Calculated properties

Task: estimate the r²SCAN+rVV10 result for La2O9SiTi2 (space group #12) (remark: doubtful: it includes the strain energy of another functional's geometry).
Answer: heat of formation -3.58 eV per atom

Task: estimate the PBEsol result for CrPt5 (space group #8).
Answer: heat of formation -0.06 eV per atom

Q: What does r²SCAN+rVV10 give for Fe2Ge3Sc2SiZr2 (space group #8)?
A: The heat of formation is -0.70 eV per atom.

Task: estimate the r2SCAN result for Co4Ge4Zr3 (space group #71).
Answer: heat of formation -0.58 eV per atom

In the lab, Pd3Y (Pm-3m) shows a formation enthalpy of -316 kJ/mol (give or take 0.067, by direct synthesis calorimetry).
Task: estimate the PBEsol result for AuCu3-type Pd3Y.
Answer: heat of formation -0.86 eV per atom

Task: estimate the SCAN+rVV10 result for CaGa2In2Ti2 (space group #44).
Answer: heat of formation -0.44 eV per atom

Task: estimate the PBEsol result for Ca3GeSiSr (space group #6).
Answer: heat of formation -0.55 eV per atom

Q: What does SCAN give for As2Ga5N3 (space group #5) (remark: doubtful: it includes the strain energy of another functional's geometry)?
A: The heat of formation is -0.27 eV per atom.

Q: What does r²SCAN+D3(BJ) give for a sheet of N2SI2 (space group P21/c) (1 layer)?
A: The heat of formation is 0.55 eV per atom.

Q: What does MACE-MPA-0 (machine-learned potential) give for AlCaGePt2 (space group #129)?
A: The heat of formation is -0.93 eV per atom.

Task: estimate the r²SCAN+SOC result for Au2BaInSn (space group #129) (remark: doubtful: it includes the strain energy of another functional's geometry).
Answer: heat of formation -0.64 eV per atom

Q: What does r2SCAN give for CaCo3MgO8 (space group #8)?
A: The heat of formation is -1.77 eV per atom.

Task: estimate the PBEsol result for Al4Au4Sr3Y (space group #6).
Answer: heat of formation -0.65 eV per atom

Q: What does MACE-MPA-0 (machine-learned potential) give for BiLa2O4SbTe2 (space group #38)?
A: The heat of formation is -2.04 eV per atom.

Task: estimate the r2SCAN result for Ag2AlAu5 (space group #55) (remark: doubtful: it includes the strain energy of another functional's geometry).
Answer: heat of formation -0.15 eV per atom

Task: estimate the r2SCAN result for BaTe4U (space group #12) (remark: doubtful).
Answer: heat of formation -1.27 eV per atom

Task: estimate the PET-OMat-S (machine-learned potential) result for Co3Fe4Pd (space group #139).
Answer: heat of formation 0.01 eV per atom

Q: What does rev-vdW-DF2 give for Bi4Ga4Ge4S3Se (space group #156)?
A: The heat of formation is -0.19 eV per atom.

Task: estimate the PBEsol result for Co3Ti2Y (space group #123).
Answer: heat of formation -0.32 eV per atom

Task: estimate the PET-MAD-S 1.6+D3(BJ) (machine-learned potential) result for As4Au2Ba2SrZn2 (space group #12).
Answer: heat of formation -0.93 eV per atom

Q: What does PBEsol give for In3Pd7 (space group #12)?
A: The heat of formation is -0.51 eV per atom.

Task: estimate the r2SCAN result for Br2CoF2K2 (space group #12).
Answer: heat of formation -2.14 eV per atom

Task: estimate the LDA result for MoS2Se2Ti (space group #6) (remark: doubtful: it includes the strain energy of another functional's geometry).
Answer: heat of formation -1.01 eV per atom

Task: estimate the r²SCAN+SOC result for CGaV2 MAX phase (remark: doubtful: it includes the strain energy of another functional's geometry).
Answer: heat of formation -0.62 eV per atom

Q: What does WC give for AsSbSr2Zn (space group #36)?
A: The heat of formation is -0.96 eV per atom.

Task: estimate the r2SCAN result for Ag12CuZn2 (space group #71).
Answer: heat of formation 0.02 eV per atom

Task: estimate the vdW-DF3-opt1 result for AlGaHgSe2Te2 (space group #1) (remark: doubtful: it includes the strain energy of another functional's geometry).
Answer: heat of formation -0.42 eV per atom

Task: estimate the LAK result for Pb4Cd2Se5Te (space group P-3m1) (remark: doubtful: it includes the strain energy of another functional's geometry).
Answer: heat of formation -0.61 eV per atom

Task: estimate the PBEsol result for AgScZn2 (space group #216).
Answer: heat of formation -0.29 eV per atom

Task: estimate the LDA result for a free-standing 2D crystal of BiCuSeTe (space group #166) (1 layer) (remark: doubtful: it includes the strain energy of another functional's geometry).
Answer: heat of formation -0.05 eV per atom

Task: estimate the MACE-MPA-0 (machine-learned potential) result for CuPtSb (space group #64).
Answer: heat of formation -0.25 eV per atom

Q: What does PBEsol give for ordered AgCl0.5Br0.5 (space group #122)?
A: The heat of formation is -0.39 eV per atom.